[SevenNet-l3i5 (machine-learned potential)] MgZn2Sb2 (space group P-3m1) (remark: without LO-TO splitting): top optical phonon = 138 cm⁻¹
[r²SCAN] CsGaPH (space group #156) (remark: without LO-TO splitting): top optical phonon = 1673 cm⁻¹
[PET-OMAD-S+D3(BJ) (machine-learned potential)] BAl₄As₄Sb (space group #119), applied [100]–[001] shear of +3% (remark: without LO-TO splitting): top optical phonon = 560 cm⁻¹
[GGA-PBEsol] Sc2CdSe4 (space group Fd-3m) (remark: without LO-TO splitting): top optical phonon = 297 cm⁻¹
[AM05] Mg₃Pt₂Au (space group #123) (remark: without LO-TO splitting): top optical phonon = 319 cm⁻¹
[DFT-LDA] Rb₃SeO₄H (space group #215) (remark: without LO-TO splitting): top optical phonon = 834 cm⁻¹
[GGA-PBEsol] rhombohedral antimony, applied [1-100]–[0001] shear of +2.25% (remark: without LO-TO splitting): top optical phonon = 140 cm⁻¹ [experiment: unstrained Sb (rhombohedral beta-antimony, R-3m): highest zone-centre phonon = 150.1 cm⁻¹ (Raman microscopy)]
[MACE-MPA-0 (machine-learned potential)] Sc₂InSe (space group #160) (remark: without LO-TO splitting): top optical phonon = 226 cm⁻¹
[GGA-PBEsol] AuCuIn₄ (space group #123), (110)-plane biaxial strain: -0.5% (remark: without LO-TO splitting): top optical phonon = 168 cm⁻¹
[GGA-PBEsol] Mg4Si3GeN8 (space group P1) (remark: without LO-TO splitting): top optical phonon = 917 cm⁻¹
[r²SCAN+D3(BJ)-ATM] CsIrTe₂ (space group #166) (remark: without LO-TO splitting): top optical phonon = 175 cm⁻¹
[SevenNet-0 (machine-learned potential)] CdBe₆S₇ (space group #160) (remark: without LO-TO splitting): top optical phonon = 623 cm⁻¹